{"compound": "rhombohedral Hf6Rh4Au3Sn7", "space_group": "R3, no. 146", "method": "r2SCAN", "net magnetization [μB per atom]": 0.00}
{"compound": "tetragonal Gd3CTeBr2", "space_group": "I4122, no. 98", "method": "r2SCAN+rVV10", "highest magnetic moment on any atom [μB]": 7.05, "volume magnetization μ0M [T]": 1.42, "magnitude of the spin polarization at the Fermi level [%]": 25, "E(lowest non-FM order) − E(FM) [meV per magnetic atom]": 10}
{"compound": "tetragonal BiOI", "space_group": "P4/nmm", "method": "vdW-DF-cx", "heat of formation [eV atom⁻¹]": -1.04}
{"compound": "orthorhombic KMn2AsS", "space_group": "Cmcm, no. 63", "method": "r2SCAN", "calculated density [g/cm³]": 3.69, "energy of cohesion [eV atom⁻¹]": 3.57}
{"compound": "YNi4Si", "space_group": "Cmmm", "method": "r2SCAN", "heat of formation [eV atom⁻¹]": -0.59}
{"compound": "tetragonal AcAl2Si2", "space_group": "P4/nmm, no. 129", "method": "r2SCAN", "net magnetization [μB per atom]": 0.00}
{"compound": "tetragonal TmBe2Ge2", "space_group": "I4/mmm, no. 139", "method": "r2SCAN", "calculated density [g/cm³]": 7.18, "total density of states (TDOS) at EF [per eV per atom]": 0.298}
{"compound": "tetragonal LaRuSi", "space_group": "P4/nmm, no. 129", "method": "PBE", "average volume per atom [Å³ per atom]": 21.6, "experimental value": "volume 20.92 Å³/atom (diffraction)"}
{"compound": "Bi2InO4Cl", "space_group": "P4/mmm", "method": "r2SCAN", "calculated density [g/cm³]": 8.10, "energy above the convex hull of competing phases [meV atom⁻¹]": 1, "energy of cohesion [eV atom⁻¹]": 3.97}
{"compound": "orthorhombic K3Sc3Zr2O10", "space_group": "Cmcm, no. 63", "system": "compare: mixture", "method": "LDA", "V_LDA [Å³ per atom]": 14.70, "LDA formation energy [eV atom⁻¹]": -3.340}
{"compound": "trigonal Na2CdSe2", "space_group": "P3m1, no. 156", "method": "DD-r2SCANH with spin-orbit coupling", "lowest direct band-to-band transition energy minus band gap in DD-r2SCANH [eV]": 0.00}
{"compound": "rhombohedral Tb3ScS6", "space_group": "R3, no. 146", "method": "HSE06", "remark": "4f levels left out", "calculated energy band gap [eV]": 3.10}
{"compound": "monoclinic Cs2FeO(PO4)", "space_group": "Cc, no. 9", "method": "r2SCAN+U", "highest magnetic moment on any atom [μB]": 3.69, "volume magnetization μ0M [T]": 0.00, "E(lowest non-FM order) − E(FM) [meV per magnetic atom]": -192.4}
{"compound": "cubic CsTlSe", "space_group": "F-43m, no. 216", "method": "HSE06", "calculated minimum direct band gap [eV]": 1.90, "calculated density [g/cm³]": 4.30, "energy above the convex hull of competing phases [meV atom⁻¹]": 38}
{"compound": "rhombohedral CsRb2BiF6", "space_group": "R3, no. 146", "method": "PBEsol", "net magnetization [μB per atom]": 0.00}
{"compound": "NaMn2CrO6", "space_group": "C2/m", "method": "r2SCAN+rVV10", "bulk modulus [GPa]": 79}